Computed values

alpha-PbO2-type SnO2 (Pbcn) by GLLB-SC => calculated lowest direct bandgap 3.145 eV [observed: SnO2 (Pbcn): band gap 3.74 eV (film, optical transmission)]
Ni5Zn4Si (P4/mmm, tetragonal) by PET-OMat-S (machine-learned potential) => elastic stiffness coefficient c44 95.53 GPa, Voigt-Reuss-Hill Poisson ratio ν_VRH 0.332, longitudinal wave speed cL in a polycrystal 5.250 km s⁻¹, polycrystalline transverse sound velocity 2.635 km s⁻¹, Debye temperature from elastic constants 385.7 K
HfSi (Pm-3m) by MACE-MPA-0 (machine-learned potential) => formation energy from the elements -0.31 eV atom⁻¹ [observed: HfSi (Pnma): formation enthalpy -142 kJ/mol (298 K)]
Rb3Ge3Br2ClI6 (Cm), -1.5% biaxial strain in the (001) plane by HSE06@PBE => calculated E_gap 1.00 eV
ordered InSe0.5S0.5 (P63mc, hexagonal) by PBE+D3 => calculated lowest direct bandgap 0.534 eV
PtCoSi (F-43m, cubic) by LDA => electronic DOS in a window of about ±0.2 eV centered on the Fermi energy 0.527 states/eV per atom, average Fermi velocity 5.446 10⁵ m/s
Ta2CrCN2 (P-6m2), on the lattice of Ta2WCN2 by optB88-vdW (remark: doubtful) => electronic DOS in a window of about ±0.2 eV centered on the Fermi energy 0.496 states/eV per atom
LiSbO2 (Pmma, orthorhombic), (001) biaxial strain, ε = +1% by LDA (remark: doubtful: it relaxed to a cell whose proportions differ from the given one's by over 8%) => atomic volume 12.8 Å³ per atom
NiAs-type PtBi by GGA-PBEsol => average Fermi velocity 8.737 10⁵ m/s, Voigt–Reuss–Hill shear modulus 32.97 GPa, Hill-averaged Young's modulus 90.83 GPa, elastic stiffness coefficient c11 155.8 GPa, elastic stiffness coefficient c12 111.4 GPa, elastic stiffness coefficient c13 88.49 GPa
WSeTe (P-6m2, hexagonal) by rev-vdW-DF2 => lowest q = 0 optical phonon frequency ν_opt (minus sign if imaginary) 22.95 cm-1
In5TlBi6 (P-4m2) by r²SCAN (remark: doubtful) => electronic DOS in a window of about ±0.4 eV centered on the Fermi energy 0.285 states/eV per atom
Sc2ZnSnO6 (P-6m2, hexagonal) by PBEsol0 => calculated E_gap 2.34 eV
anatase TiO2 (I41/amd), +2.4% uniaxial strain along [001], other dimensions held by PET-MAD-S 1.6 (machine-learned potential) => lowest q = 0 optical phonon frequency ν_opt (minus sign if imaginary) 105.8 cm-1
Sb2S3 (R-3m, rhombohedral), (0001) biaxial strain, ε = +1.5% by r2SCAN+D4 => calculated E_gap 0.48 eV [observed: unstrained Sb2S3 (orthorhombic, Pnma): band gap 1.7 eV (300 K)]
fcc Rh by rSCAN => bulk modulus K 283 GPa [observed: bulk modulus 282 GPa (fcc)]
AuGa3 (Amm2), +4.5% biaxial strain in the (001) plane, other dimensions held by GGA-PBEsol (remark: doubtful) => E_strained − E_unstrained 27.05 meV per atom
ordered ScIn0.5Al0.5O3 (R3, rhombohedral) by MACE-MPA-0 (machine-learned potential) => bulk modulus K 168 GPa
ordered Ga0.5Al0.5N (P3m1, trigonal), P3m1 ordered phase, 38% dissimilar pairs by LDA => calculated E_gap 2.60 eV
B2 CoAl (Pm-3m) by GGA-PBEsol (remark: doubtful) => bulk modulus K 194 GPa [observed: bulk modulus 162 GPa]
In3GaTeSe3 (P3m1) by PBE+D3(BJ) => calculated E_gap 0.34 eV
InBNP (P3m1, trigonal), same cell size and shape as GaBNP by GGA-PBE => bulk modulus K 238 GPa
Ag2ZnIn2S5 (P3m1, trigonal), (0001) biaxial strain, ε = +1.5% by LDA => calculated E_gap 0.00 eV
Cs2O6IBr (Cm) by LAK => calculated E_gap 3.60 eV
P-AuBr, (001) biaxial strain, ε∥ = +2.4%, ε⊥ = 0 by LDA => CBM effective mass 0.72 m_0